DFT results

PBEsol gives In5AlP3As3 (P3m1) a cell parameter a of 4.183 Å, a cell parameter along the c axis of 20.49 Å, a density of 4.915 g/cm^3, an average nearest-neighbor distance of 2.536 Å, a shortest center-to-vertex distance in the P coordination polyhedron of 2.539 Å and a first-shell P bond distance (max.) of 2.555 Å.

PBEsol gives Pd8GeSi3 (Pm) an average DOS within approximately ±0.4 eV of the Fermi level of 0.203 states/eV per atom.

LDA gives NiSnTa2O8 (C2/m) a magnetic moment per atom of 0.2 Bohr magnetons per atom.

SevenNet-l3i5 (machine-learned potential) predicts that KScRu2O6 (I-42m) has a lowest zone-centre optic mode frequency (negative when imaginary) of -199.0 1/cm.

r²SCAN gives Na4CuPdF8 (P-1) a cell parameter a of 3.289 Å, a unit cell dimension b of 5.743 Å, a cell parameter along the c axis of 9.311 Å, a density of 3.920 g/cm^3, an average nearest-neighbor distance of 2.031 Å and a shortest center-to-vertex distance in the F coordination polyhedron of 1.895 Å.

PBE predicts that a sheet of HfVS4 (+1.6% uniaxial strain in its plane, at right angles to a shortest lattice vector) has an in-plane transverse strain of -0.258 %.

PBE gives Sr3Ru2SnO9 (Cmmm) (biaxially strained by +1.5% in the (001) plane, cell otherwise fixed) an average nearest-neighbor distance of 2.177 Å, a shortest center-to-vertex distance in the Sn coordination polyhedron of 2.009 Å and a first-shell Sn bond distance (max.) of 2.087 Å.

LDA predicts that HgGeSeTe (P4/mmm) has an atomic volume of 24 A^3/atom.

PET-OMAD-S (machine-learned potential) gives CaSnGe2 (P4/mmm) a formation energy of -0.3 eV per atom.

LDA+SOC gives Sn3GeSi3 (Cm) an average DOS within approximately ±0.4 eV of the Fermi level of 0.090 states/eV per atom.

WC predicts that HfCoNiSi2 (I-4m2) has an average DOS within approximately ±0.2 eV of the Fermi level of 0.755 states/eV per atom.

GLLB-SC predicts that BN (P-6m2) (biaxially strained by +3% in the (0001) plane, cell otherwise fixed) has a theoretical minimum direct band gap of 7.285 eV. In the lab, BN (hexagonal (layered), P63/mmc) shows a smallest direct gap of 6.42 eV (film, 300 K, photocurrent excitation spectroscopy).